Calculated properties

ordered InAs0.5Sb0.5 (space group P-4m2, tetragonal); r2SCAN+D3(BJ); heat of formation -0.27 eV per atom
intermetallic CoRuAl2 (space group P4/mmm, tetragonal), at a pressure of 6 GPa; PBEsol; lattice parameter along the a axis 2.883 angstrom; cell length c 5.752 angstrom; ρ_calc 7.430 g/cm3; mean nearest-neighbor separation 2.480 angstrom; mean distance between the ruthenium site and the 8 closest atoms 2.526 angstrom
CsHgSbSe3 (space group Cmc2_1, orthorhombic), biaxial ε∥ = -2%, (100) plane; PET-OMat-S (machine-learned potential); mean atomic volume 33.1 Å^3/atom
intermetallic Ta6Co7 (space group R-3m, rhombohedral); PBEsol; mean atomic volume 13.2 Å^3/atom
RuTi2 (space group Fm-3m), on the lattice of CoTi2; r2SCAN; average DOS within approximately ±0.2 eV of the Fermi level 1.325 states/eV per atom
CGeSi10 (space group Cm, monoclinic); r2SCAN; heat of formation 0.16 eV per atom
cadmium chloride (space group P4_2/nmc, tetragonal); r2SCAN+D3(BJ); calculated direct gap Eg,dir 3.397 eV; vs experiment: CdCl2 (R-3m): band gap 6.4 eV (single crystal, near-normal-incidence reflectance)
wurtzite aluminum antimonide, biaxial ε∥ = -2%, (10-10) plane; PET-OMat-S (machine-learned potential); mean atomic volume 29.4 Å^3/atom; vs experiment: unstrained AlSb (F-43m): volume 28.86 Å³/atom (diffraction)